Calculated properties

Zr3N2 (space group R3m) by PET-OMat-S (machine-learned potential) → lowest zone-center optical phonon frequency (negative if imaginary) 96.10 cm⁻¹
SrCaSn2O6 (space group P4/mmm) by DFT-PBEsol → lattice parameter along the a axis 4.035 Å, lattice parameter c 8.068 Å, ρ_calc 5.829 g/cm³, average nearest-neighbor distance 2.179 Å
YInSi2O7 (space group C2) by DFT-PBE → hole effective mass (harmonic mean over directions) 2.529 mₑ
CaMgF4 (space group Cmmm), uniaxial strain ε = +1.2% along [100] by DFT-PBE → lattice parameter along the a axis 7.062 Å, b-axis length 7.129 Å, lattice parameter c 3.306 Å, ρ_calc 2.801 g/cm³, average nearest-neighbor distance 2.071 Å, smallest first-neighbour distance of calcium 2.255 Å
ScCdInO4 (space group R3m), (0001) biaxial strain, ε_∥ = +2.4%, ε_⊥ = 0 by SevenNet-l3i5+D3(BJ) (machine-learned potential) → E_strain 15.38 meV atom⁻¹, mean in-plane stress (negative in compression) 6.966 GPa
vacancy-ordered double perovskite Rb2SnBr6 (space group Fm-3m) by DFT-PBEsol → lattice parameter along the a axis 10.62 Å, ρ_calc 4.261 g/cm³, average nearest-neighbor distance 2.870 Å, smallest first-neighbour distance of tin 2.617 Å, longest Sn–neighbour distance in the first coordination sphere 2.617 Å [observed: a = 10.678 Å (powder X-ray diffraction)]
RbRu2Ge2 (space group Fddd), (100)-plane biaxial strain: +1% by DFT-PBE → cell volume per atom 22.4 Å³ per atom
Fe3TlTe3 (space group P63/m) by PW91 → net spin moment 0.88 μB per atom
CdMgSSe (space group P3m1) by DFT-PBEsol → cell volume per atom 25.3 Å³ per atom
ZrTiGeSi3 (space group C2) by DFT-PBE → average of the 10 shortest interatomic distances from the Zr site 2.796 Å
ScTaO4 (space group P-4m2), on the lattice of YTaO4 by DFT-PBE → theoretical lowest direct band-gap energy E_dir 2.774 eV
Sc2GaAlO6 (space group R3), (0001)-plane biaxial strain: -3% by HSEsol → theoretical lowest direct band-gap energy E_dir 6.437 eV
MgLu2Al (space group Fm-3m) by PW91 (remark: without LO-TO splitting) → highest Γ-point phonon frequency 241 cm⁻¹
SnSiC2 (space group P-4m2) by DFT-HSE06 → theoretical VBM–CBM gap 1.90 eV
ordered Pt2Ge1.5Si1.5 (space group Pm), +4.5% [100]/[001] shear strain by DFT-PBEsol → near-Fermi-level density of states (DOS, window half-width ≈ 0.4 eV) 0.255 states/eV per atom, E_strain 10.34 meV atom⁻¹, shear stress 4.390 GPa
GeNi3Si4 (space group R3) by DFT (LDA) (remark: doubtful: it includes the strain energy of another functional's geometry) → formation energy -0.07 eV per atom
PbZnSe2 (space group P3m1) by DFT-PBE → hole effective mass (harmonic mean over directions) 0.492 mₑ
HfTi3O8 (space group Cm), +2% biaxial strain in the (100) plane by PET-OMAD-S (machine-learned potential) (remark: doubtful) → E_strain 6.650 meV atom⁻¹, mean in-plane stress (negative in compression) 4.281 GPa
1T-HfSe2 (space group P-3m1), +2% biaxial strain in the (0001) plane by GW (G₀W₀@PBEsol) → theoretical VBM–CBM gap 0.97 eV [observed: HfSe2 (P-3m1): band gap 1.13 eV (n-type)]
BaZn2B2 (space group I4/mmm) by PET-OMat-S (machine-learned potential) → shear modulus (VRH average) 39.45 GPa, polycrystalline Young's modulus (Hill) 96.27 GPa, C11 167.3 GPa, C12 -6.71 GPa, C13 34.24 GPa, C33 73.83 GPa
ordered TlCl0.5I0.5 (space group P4/mmm) by MACE-MPA-0 (machine-learned potential) → C44 3.42 GPa, VRH Poisson's ratio 0.311
PbMgSeTe (space group P3m1) by DFT-PBEsol → ρ_calc 5.309 g/cm³, average nearest-neighbor distance 2.763 Å, lattice parameter along the a axis 4.292 Å, lattice parameter c 8.587 Å, average of the 4 shortest interatomic distances from the Mg site 2.653 Å
AuIn2 (space group Fm-3m) by DFT-PBE → bulk modulus B_0 54 GPa
WMoGe2Si2 (space group Amm2), (001) biaxial strain, ε_∥ = +1%, ε_⊥ = 0 by DFT-PBE (remark: doubtful) → near-Fermi-level density of states (DOS, window half-width ≈ 0.2 eV) 0.154 states/eV per atom